With r2SCAN meta-GGA, we obtain for Mo1 S4 V1 (P-6m2) a density of states within about 0.2 eV of the Fermi level of 0.130 states/eV per atom, a spin polarisation near the Fermi level of -53.62 % and a largest spin moment on one atom of 0.979 μB. With PBE+U, we obtain for Ba2 O6 Pt1 V1 (Fm-3m) a net moment of 0.1 μB per atom. Calculations on GaAlN2 (P3m1) (-2% uniaxial strain along [1-100]) with HSE06@PBE yield a calculated band gap of 3.8 eV. Calculations on CrB-type CaSi (Cmcm) with PET-OMat-S (machine-learned potential) yield an energy of formation of -0.5 eV per atom. In experiments on it, the formation enthalpy is -99.21 kJ/mol (powder, 298 K, Knudsen effusion mass spectrometry and microbalance).